At the r²SCAN+U level, rhombohedral K₂NpW₃O₁₂ (R-3m, No. 166) shows a 5d orbital population per W atom (occupied states) of 2.9, an occupied W 5d band centre relative to the VBM of -5.31 eV, a 2p orbital population per O atom (occupied states) of 4.8 and an occupied O 2p band centre relative to the VBM of -3.43 eV.

At the r²SCAN+rVV10 level, KLaGeSe4 (P21) shows a C11 of 55.9 GPa, a C12 of 13.9 GPa, a C13 of 12.7 GPa, a C22 of 50.2 GPa, a C23 of 10.0 GPa and a C33 of 35.2 GPa.

According to r²SCAN+rVV10, monoclinic Ac₂NpN₂Te₂ (C2/m, No. 12) has a spacing between the uppermost valence band and the next one of like spin of 0.02 eV.

According to r²SCAN+U, monoclinic CaEu₂Cu₂O₆ (C2/c, No. 15) has a current spin polarisation P of 100 %.

At the DFT (r2SCAN) level, tetragonal LaAgAsF (P4/nmm, No. 129) shows a calculated band gap of 0.28 eV.

At the DFT (r2SCAN) level, tetragonal ZrP₂ (P4/nmm, No. 129) shows a reflectance at a wavelength of 450 nm of 51 %, a reflectance at a wavelength of 550 nm of 57 %, a reflectance at a wavelength of 633 nm of 51 % and a reflectance at a wavelength of 650 nm of 50 %.

At the DFT (r2SCAN) level, monoclinic La₆Ni₃Zn (P2₁/m, No. 11) shows a closest Ni–Ni contact distance of 2.47 Å, a shortest La–Ni distance of 2.76 Å and a shortest La–Zn distance of 3.10 Å.

According to r²SCAN+U, monoclinic Pb₄VSb₃O₁₃ (Cm, No. 8) has a mean Bader effective charge Q_B of Pb of 1.39 e, a mean Bader effective charge Q_B of V of 2.02 e, a mean Bader effective charge Q_B of Sb of 3.08 e and a mean Bader effective charge Q_B of O of -1.29 e.

According to r²SCAN+U, monoclinic CuSe₃O₉ (Cc, No. 9) has an average volume per atom of 15.5 A^3/atom.

According to r²SCAN shifted to the HSE06 gap, tetragonal Na₅AuO₂Se (P4/mmm, No. 123) has a lowest photon energy with direct absorption coefficient α_dir ≥ 1 μm⁻¹ of 3.39 eV, a calculated onset energy in excess of the band gap E_g of 0.56 eV, a lowest photon energy with direct absorption coefficient α_dir ≥ 10 μm⁻¹ of 3.90 eV, an absorption coefficient at 589 nm from direct transitions of 0.00 per μm and a photovoltaic efficiency limit of a 0.5 μm film from direct optical transitions of 1.7 %.

At the DFT (r2SCAN) level, monoclinic ScVO₄ (C2/m, No. 12) shows a mean Bader effective charge Q_B of Sc of 2.12 e, a mean Bader effective charge Q_B of V of 2.34 e and a mean Bader effective charge Q_B of O of -1.12 e.

In the lab, PbTiO3 (P4mm) shows a refractive index of 2.668 (ceramic, at 633 nm, 300 K, ellipsometry) and an electronic permittivity of 6.25. At the r²SCAN shifted to the HSE06 gap level, cubic PbTiO₃ shows a long-wavelength refractive index of 2.61, an optical permittivity ε_opt of 6.81, a real refractive index (589 nm) of 2.75, a lowest photon energy with direct absorption coefficient α_dir ≥ 1 μm⁻¹ of 3.42 eV, a calculated onset energy in excess of the band gap E_g of 0.68 eV and a lowest photon energy with direct absorption coefficient α_dir ≥ 10 μm⁻¹ of 3.87 eV.

According to DFT (r2SCAN), hexagonal V₅Ge₃B (P6₃/mcm, No. 193) has an average volume per atom of 12.7 A^3/atom.

According to r²SCAN+rVV10, monoclinic CuC₃₂N₈Cl₁₆ (C2/m, No. 12) has an opposite-spin valence band edge below the VBM of 0.01 eV and a width of the fully spin-polarized energy window above the CBM of 0.02 eV.

At the DFT (r2SCAN) level, KLiBaF4 (Cmcm) shows an effective hole mass along the crystallographic c axis of 2.0 mₑ and an effective mass of holes in the a direction of 3.9 mₑ.

At the DFT (r2SCAN) level, orthorhombic CsSnF₃ (Pnma, No. 62) shows a C44 of 5.6 GPa, a C55 of 5.5 GPa and a C66 of 10.5 GPa.

According to DFT (r2SCAN), Heusler LiRh₂Si has a volume-specific absorption cross-section σ_abs/V of a small sphere in H₂O (400–700 nm) of 19 μm²/μm³ and a volume-specific absorption cross-section σ_abs/V of a small sphere in H₂O (700–1350 nm) of 7.8 μm²/μm³.

According to DFT (r2SCAN), Ca2Zn6Sn3 (P-62m) has an interband imaginary permittivity ε″ at 0.5 eV of 12, an interband imaginary permittivity ε″ at 0.75 eV of 18, an interband imaginary permittivity ε″ at 1 eV of 23, an interband imaginary permittivity ε″ at 1.25 eV of 18, an interband imaginary permittivity ε″ at 1.5 eV of 22 and an interband imaginary permittivity ε″ at 2 eV of 24.

According to DFT (r2SCAN), Y12InGa6 (Im-3) has a volume-specific absorption cross-section σ_abs/V of a small sphere in H₂O (400–700 nm) of 20 μm²/μm³ and a volume-specific absorption cross-section σ_abs/V of a small sphere in H₂O (700–1350 nm) of 4.8 μm²/μm³.

At the DFT (r2SCAN) level, tetragonal Ba₂ScPd₄Sn₃ (P-4m2, No. 115) shows a magnitude of the Sc quadrupole coupling constant of 21.6 MHz and a Sc NQR frequency ν_NQR (highest line) of 4.64 MHz.

At the DFT (r2SCAN) level, orthorhombic In₂Sn₄Bi (Cmmm, No. 65) shows a volume-specific absorption cross-section σ_abs/V of a small sphere in H₂O (400–700 nm) of 5.3 μm²/μm³ and a volume-specific absorption cross-section σ_abs/V of a small sphere in H₂O (700–1350 nm) of 1.3 μm²/μm³.

According to DFT (r2SCAN), monoclinic Ag₂BiPuSe₄ (P2/m, No. 10) has an unsigned on-site spin magnetic moment (Pu, w/ SOC) of 4.65 μ_B.

According to r²SCAN+U, monoclinic RbPb₂NpCl₈ (P2/m, No. 10) has a calculated E_g (direct) of 2.42 eV and a calculated E_g^SOC of 1.57 eV.

According to DFT (r2SCAN), hexagonal Rb₃TaF₈ (P6₃mc, No. 186) has an average volume per atom of 17.3 A^3/atom.

According to DFT (r2SCAN), orthorhombic Ta₃Cr (Immm, No. 71) has a mean Bader effective charge Q_B of Ta of 0.10 e and a mean Bader effective charge Q_B of Cr of -0.30 e.

According to hybrid DFT (HSE06), monoclinic TlNpO₄ (C2/c, No. 15) has a calculated band gap of 3.02 eV.

According to DFT (r2SCAN), tetragonal CaY₂GaO (P4/mmm, No. 123) has a formation enthalpy of -1.54 eV atom⁻¹.

According to DFT (r2SCAN), CdSnF6 (R-3) has a modulus of elasticity in shear of 16.2 GPa, a Young's modulus (Y) of 37.2 GPa, a Poisson ratio (ν) of 0.15, a density of 4.78 g/cm^3, a B of 14.1 GPa and a universal anisotropy index (5G_V/G_R + K_V/K_R − 6) of 6.1.

At the r²SCAN+U+rVV10 level, AgV2Cl8 (C2/m) shows a total magnetic moment per atom of 0.27 μ_B/atom.

According to r²SCAN+U, trigonal NaTlNiF₆ (P-31c, No. 163) has a magnetic moment at the Ni site of 1.75 μ_B and a magnetic moment at the F site of 0.03 μ_B.

At the r²SCAN+rVV10 level, monoclinic C₆H₅IO (P2₁/c, No. 14) shows an effective hole mass along the crystallographic c axis of 0.80 mₑ and a hole effective mass along b of 3.0 mₑ.

According to DFT (r2SCAN), tetragonal Zr₂RhGa₈ (P4/mmm, No. 123) has a B_0 of 112 GPa.